First-principles data

PBEsol+D3 run on GaAlAu2Se4 [I222, #23] finished: volume = 21.9 Å³/atom
r²SCAN run on A15 V3Si [Pm-3n], -0.5% uniaxial strain along [110] finished: volume = 12.8 Å³/atom [experiment: unstrained V3Si (Pm-3n): volume = 13.30 Å³/atom (diffraction)]
PET-OMat-S (machine-learned potential) run on AlInV4C2 [P-6m2, #187], under 6 GPa pressure finished: volume = 12.3 Å³/atom
GGA-PBEsol run on Y2Si2Se7 [C2/m] finished: volume = 27.4 Å³/atom
GGA-PBEsol run on InCoRh2 [I4/mmm, #139] finished: volume = 14.3 Å³/atom
GGA-PBEsol run on Ni2ZnLu2 [Immm, #71], -4.5% [100] uniaxial strain finished: volume = 16.6 Å³/atom
OFR2 run on AgBaF6 [C2/m, #12] finished: volume = 14.5 Å³/atom
GGA-PBEsol run on In2PbZnCl6 [R-3] finished: volume = 27.3 Å³/atom
r2SCAN+rVV10 run on Te2Se [P63mc, #186], -1.5% [0001] uniaxial strain finished: volume = 30.2 Å³/atom
HISS run on MoV2Ti [Fm-3m, #225] finished: volume = 14.4 Å³/atom
HSE run on NbV4Rh [F-43m] finished: volume = 14.0 Å³/atom
r2SCAN+rVV10 run on Sc5SeP4 [R-3m, #166] finished: volume = 19.0 Å³/atom
SevenNet-l3i5 (machine-learned potential) run on NaAgGaBO4 [I-4] finished: volume = 11.4 Å³/atom
r²SCAN run on Ga4Pd3AuSr2 [P-4m2, #115] finished: volume = 20.4 Å³/atom
SevenNet-l3i5 (machine-learned potential) run on V3Ca2O8 [C2/m, #12], under biaxial strain of +0.75% in the (001) plane finished: volume = 12.6 Å³/atom
r²SCAN run on NiUSr2O6 [Fm-3m, #225] finished: volume = 13.6 Å³/atom
MACE-MPA-0 (machine-learned potential) run on LaGaO [P4/nmm] finished: volume = 21.6 Å³/atom
GFN1-xTB (tight binding) run on Bi4SeSTe4 [Pm, #6] finished: volume = 28.0 Å³/atom
EAM (force field) run on PdCoFe10 [C2/m, #12] finished: volume = 11.9 Å³/atom
BEEF-vdW run on SnTe3 [P4/nmm, #129], input structure in space group P4/nmm finished: volume = 33.8 Å³/atom
HSE06+D3(BJ) run on C3HClTe3 [P21/c, #14], under 2 GPa pressure finished: volume = 19.6 Å³/atom
GGA-PBEsol run on In3Al2Sb3As2 [Cm], +2% biaxial strain in the (001) plane finished: volume = 30.2 Å³/atom
BEEF-vdW run on Ba2CdSeO6 [Fm-3m] finished: volume = 14.3 Å³/atom
HISS run on plutonium disilicide [P6/mmm, #191] (remark: not the ground state) finished: volume = 19.1 Å³/atom [experiment: PuSi2 (I41/amd): volume = 17.99 Å³/atom (diffraction)]